DFT results

Within HSE06+D3(BJ), VPt3Se6Te2 [P3m1] is found to have a largest spin moment on one atom of 1.961 μB.
wolframite NiWO4 was studied in WC, where its largest spin moment on one atom equals 1.548 μB. In experiments on it, the ordered moment is 2.25 μB (for Ni, by neutron diffraction, on a single crystal).
PuSbTe [P4/nmm] was studied in HSE03, where its largest spin moment on one atom equals 4.981 μB.
La2MnZnAs2S2 [P-4m2, tetragonal] was studied in HSEsol, where its largest spin moment on one atom equals 4.227 μB.
Within MVS, TaFeTe2 [P3m1, trigonal] (spins up-up-down) is found to have a largest spin moment on one atom of 2.202 μB.
Sr4TiCoO8 [Cmmm, orthorhombic] (at 4 GPa) was studied in DFT-r2SCAN, where its largest spin moment on one atom equals 0.849 μB.
Within DFT-PBEsol, Y2ZnMnO6 [C2/m, monoclinic] (spins alternating (010) planes) is found to have a largest spin moment on one atom of 2.389 μB and an energy relative to the ferromagnetic start of 4.32 meV per Mn atom.
MnHg3Se4 [P-43m, cubic] (+1% biaxial strain in the (111) plane) was studied in DFT-HSE06, where its largest spin moment on one atom equals 4.448 μB.